DFT results

Ag2FeO4 (Pnma) was studied in r2SCAN meta-GGA, where its total magnetic moment per atom equals 0.00 μB per atom.
Tl2CdF4 (No. 139) was studied in HSEsol, where its total magnetic moment per atom equals 0.00 μB per atom.
Measurements on FeBe2 (P63/mmc) find a saturation moment per atom of 0.65 μB (magnetization). FeBe2 (No. 227) was studied in r2SCAN meta-GGA, where its total magnetic moment per atom equals 0.73 μB per atom.
Li3SbS4 (No. 31) was studied in DFT (PBE), where its total magnetic moment per atom equals 0.00 μB per atom.
Within r2SCAN meta-GGA, Cs2NaGaF6 (No. 82) is found to have a total magnetic moment per atom of 0.00 μB per atom.
CuUBr4 (No. 12) was studied in r2SCAN+rVV10, where its total magnetic moment per atom equals 0.00 μB per atom.
Within r2SCAN meta-GGA, ScMn2Fe4Ga4Ge2 (No. 71) is found to have a total magnetic moment per atom of 0.93 μB per atom.
HfSeS (No. 11) was studied in r2SCAN+rVV10, where its total magnetic moment per atom equals 0.00 μB per atom.
RbCN (No. 44) was studied in r2SCAN+rVV10, where its total magnetic moment per atom equals 0.00 μB per atom.
MgNiF4 (No. 65) was studied in r2SCAN+U, where its total magnetic moment per atom equals 0.33 μB per atom.
Cu4SnS5 (No. 82) was studied in DFT (PBEsol), where its total magnetic moment per atom equals 0.00 μB per atom.
Lu3Y2P4 (No. 164) was studied in DFT (PBE), where its total magnetic moment per atom equals 0.06 μB per atom.
Within r2SCAN+U, Tl2NiCoCl6 (No. 123) is found to have a total magnetic moment per atom of 0.00 μB per atom.
Within r2SCAN+rVV10, rock salt CsCl (No. 225) is found to have a total magnetic moment per atom of 0.00 μB per atom.
W2Te3S (No. 8) was studied in r2SCAN+rVV10, where its total magnetic moment per atom equals 0.00 μB per atom.
Within r2SCAN meta-GGA, LiMgNbRu (No. 216) is found to have a total magnetic moment per atom of 0.00 μB per atom.